Calculated properties

Formula & Space group & System & Theory & Result & experiment \\
\hline
hexagonal Ga$_{2}$SSe & P$\bar{6}$m2, no. 187 & Cl at the S position, on 1 of 8 sublattice sites & r²SCAN+D3(BJ) & lattice parameter a 3.677 Å; unit-cell parameter c 15.82 Å; average of the 3 shortest interatomic distances from the doping site 2.639 Å; ΔV/V (per-atom volumes) 0.469 % & - \\
trigonal AlInN$_{3}$Sc & P3m1, no. 156 & - & PBEsol & lattice parameter a 3.122 Å; unit-cell parameter c 7.612 Å & - \\
trigonal Cd$_{5}$HgSTe$_{5}$ & P3m1, no. 156 & Sb at the Te position (site 5 of 5), on 1 of 15 sublattice sites & PBE & lattice parameter a 4.597 Å; unit-cell parameter c 22.70 Å; average of the 4 shortest interatomic distances from the doping site 2.796 Å; ΔV/V (per-atom volumes) -0.235 % & - \\
monoclinic MoS$_{4}$Ta & Cm, no. 8 & - & PBE+D3(BJ) & lattice parameter a 11.90 Å; lattice constant b 3.235 Å; unit-cell parameter c 5.614 Å; theoretical density 6.306 g/cm³; average nearest-neighbor distance 2.421 Å; cell angle beta (conventional cell) 99.04 degrees & - \\
rhombohedral Al$_{4}$NiRu & R$\bar{3}$m, no. 166 & Co at the Ru position, on 1 of 4 sublattice sites & PBEsol & lattice parameter a 4.018 Å; unit-cell parameter c 19.93 Å; average of the 8 shortest interatomic distances from the doping site 2.430 Å; ΔV/V (per-atom volumes) -1.460 % & - \\
ZrTa7C8 & I4/mmm & - & PBEsol & lattice parameter a 4.472 Å; unit-cell parameter c 17.84 Å & - \\
triclinic CdTe$_{6}$Zn$_{5}$ & P1, no. 1 & I at the Te position (site 2 of 6), on 1 of 12 sublattice sites & r2SCAN & lattice parameter a 4.401 Å; lattice constant b 7.681 Å; unit-cell parameter c 11.65 Å; average of the 4 shortest interatomic distances from the doping site 2.893 Å; ΔV/V (per-atom volumes) 2.408 % & - \\
monoclinic C$_{3}$TaW$_{2}$ & Pm, no. 6 & - & r2SCAN & lattice parameter a 2.958 Å; lattice constant b 2.851 Å; unit-cell parameter c 7.827 Å; theoretical density 14.98 g/cm³; average nearest-neighbor distance 2.208 Å; avg. distance from C to its 6 NNs 2.225 Å & - \\
cubic molybdenum trioxide & Pm$\bar{3}$m, no. 221 & - & PBEsol & lattice parameter a 3.788 Å; theoretical density 4.396 g/cm³; average nearest-neighbor distance 1.894 Å; avg. distance from Mo to its 6 NNs 1.894 Å & MoO3 (molybdite, Pnma): density = 4.71 g/cm³ (299 K, X-ray density) \\
monoclinic arsenic telluride & C2/m, no. 12 & O at the As position (6-fold site), 25% O substitution & PBE+D3(BJ) & lattice parameter a 12.73 Å; lattice constant b 4.144 Å; unit-cell parameter c 9.738 Å; average of the 6 shortest interatomic distances from the doping site 2.792 Å; ΔV/V (per-atom volumes) -7.566 % & - \\
scandium chloride & - & S at the Cl position in a sheet, on 1 of 24 sublattice sites & PBE & lattice parameter a 6.475 Å; height difference Δz between the highest and lowest atoms 3.049 Å; average of the 2 shortest interatomic distances from the doping site 2.565 Å; ΔA$_{atom}$/A$_{atom}$ -0.166 % & - \\
triclinic B$_{2}$IrMnP$_{2}$ & P1, no. 1 & S at the B position (6-fold site), on 1 of 12 sublattice sites & PBEsol & lattice parameter a 3.172 Å; lattice constant b 4.369 Å; unit-cell parameter c 5.178 Å; average of the 6 shortest interatomic distances from the doping site 2.486 Å; ΔV/V (per-atom volumes) 1.204 % & - \\
hexagonal Nb$_{3}$S$_{4}$ & P6$_{3}$/m, no. 176 & Cl at the S position (6-fold site), on 1 of 16 sublattice sites & PBE & lattice parameter a 9.702 Å; unit-cell parameter c 3.383 Å; average of the 6 shortest interatomic distances from the doping site 2.704 Å; ΔV/V (per-atom volumes) 1.126 % & - \\
orthorhombic C$_{2}$NbTa & Pmma, no. 51 & - & PBEsol & lattice parameter a 5.307 Å; lattice constant b 3.088 Å; unit-cell parameter c 5.347 Å & - \\
monoclinic HfSi$_{4}$Ti & P2/c, no. 13 & Ta at the Ti position, on 1 of 4 sublattice sites & PBE & lattice parameter a 6.094 Å; lattice constant b 4.942 Å; unit-cell parameter c 6.084 Å; average of the 10 shortest interatomic distances from the doping site 2.739 Å; ΔV/V (per-atom volumes) 0.203 % & - \\
Pt3Se2Te4 & Cm & - & PBE & lattice parameter a 12.72 Å; lattice constant b 3.996 Å; unit-cell parameter c 8.789 Å; cell angle beta (conventional cell) 95.26 degrees & - \\
marcasite-type ruthenium diantimonide & - & - & r2SCAN & lattice parameter a 5.976 Å; lattice constant b 6.715 Å; unit-cell parameter c 3.213 Å; theoretical density 8.875 g/cm³; average nearest-neighbor distance 2.643 Å; minimum interatomic distance 2.643 Å & a = 5.951, b = 6.674, c = 3.179 Å (diffraction, on the paper's own axes), density = 9.063 g/cm³ (loellingite, 298 K) \\
monoclinic GaIn$_{5}$Sb$_{6}$ & Pm, no. 6 & Sn at the In position (site 5 of 5), 20% Sn substitution & PBEsol & lattice parameter a 7.965 Å; lattice constant b 4.658 Å; unit-cell parameter c 11.10 Å; average of the 4 shortest interatomic distances from the doping site 2.890 Å; ΔV/V (per-atom volumes) 1.980 % & - \\
rhombohedral Al$_{2}$Cu$_{3}$Fe$_{3}$ & R$\bar{3}$m, no. 166 & Co at the Fe position (next to 6 Al, 6 Cu and 2 Fe), 8.33% Co substitution & PBEsol & lattice parameter a 4.069 Å; unit-cell parameter c 19.72 Å; average of the 14 shortest interatomic distances from the doping site 2.648 Å; ΔV/V (per-atom volumes) -0.327 % & - \\
trigonal Al$_{2}$AsP & P3m1, no. 156 & - & PBE & lattice parameter a 3.968 Å; unit-cell parameter c 13.04 Å & - \\
trigonal CdMgTe$_{2}$ & P3m1, no. 156 & As at the Te position (site 4 of 6), on 1 of 18 sublattice sites & r2SCAN & lattice parameter a 4.570 Å; unit-cell parameter c 22.60 Å; average of the 4 shortest interatomic distances from the doping site 2.608 Å; ΔV/V (per-atom volumes) -1.303 % & - \\
rock-salt zirconium nitride & - & - & PBE & lattice parameter a 4.594 Å & a = 4.585 Å (NaCl type, single crystal, neutron diffraction) \\
tetragonal lead titanate & - & - & PBE & lattice parameter a 3.840 Å; unit-cell parameter c 4.762 Å & a = 3.904, c = 4.152 Å (tetragonal perovskite, 300 K) \\
B2 BeNi & - & - & r2SCAN & lattice parameter a 2.588 Å; theoretical density 6.483 g/cm³; average nearest-neighbor distance 2.242 Å; minimum interatomic distance 2.242 Å & a = 2.62 Å (CsCl type, 298 K), density = 6.252 g/cm³ (X-ray density) \\
tetragonal C$_{5}$Hf$_{2}$Ta$_{3}$ & I4/mmm, no. 139 & O at the C position (next to 6 Ta), 20% O substitution & r2SCAN & lattice parameter a 3.202 Å; unit-cell parameter c 22.72 Å; average of the 6 shortest interatomic distances from the doping site 2.300 Å; ΔV/V (per-atom volumes) 0.243 % & - \\
hexagonal IK$_{3}$Mo$_{2}$O$_{7}$ & P6$_{3}$/mmc, no. 194 & - & PBEsol & lattice parameter a 6.096 Å; unit-cell parameter c 15.70 Å & - \\
orthorhombic ScSi$_{2}$Yb & Amm2, no. 38 & Ga at the Si position (8-fold site), doped with 12.5% gallium, biaxially strained by +0.75% in the ordered crystal's own (100) plane & PBE & lattice parameter a 3.770 Å; lattice constant b 4.245 Å; unit-cell parameter c 10.46 Å; average of the 2 shortest interatomic distances from the doping site 2.493 Å; ΔV/V (per-atom volumes) 0.958 % & - \\
trigonal AlGa$_{2}$N$_{2}$P & P3m1, no. 156 & C at the N position (site 4 of 4), on 1 of 12 sublattice sites & PBE & lattice parameter a 3.381 Å; unit-cell parameter c 16.97 Å; average of the 4 shortest interatomic distances from the doping site 1.997 Å; ΔV/V (per-atom volumes) -0.626 % & - \\
beta-MoGe2 & I4/mmm & Re substituting for Mo, 1 in 9 & PBE & lattice parameter a 3.329 Å; unit-cell parameter c 8.294 Å; average of the 10 shortest interatomic distances from the doping site 2.732 Å; ΔV/V (per-atom volumes) -0.219 % & - \\
rhombohedral Ge$_{3}$Si$_{11}$ & R3m, no. 160 & As at the Si position (site 1 of 11), on 1 of 33 sublattice sites & PBEsol & lattice parameter a 3.886 Å; unit-cell parameter c 66.42 Å; average of the 4 shortest interatomic distances from the doping site 2.438 Å; ΔV/V (per-atom volumes) 0.084 % & - \\
KTaO3 & Pm-3m & N substituting for O, 1 in 24 & PBEsol & lattice parameter a 3.998 Å; average of the 2 shortest interatomic distances from the doping site 2.015 Å; ΔV/V (per-atom volumes) 0.560 % & - \\
cubic cesium hexafluoronickelate(IV) & Fm$\bar{3}$m, no. 225 & - & PBEsol & lattice parameter a 8.827 Å; theoretical density 4.235 g/cm³; average nearest-neighbor distance 2.093 Å; minimum interatomic distance 1.792 Å & a = 8.92 Å (cubic) \\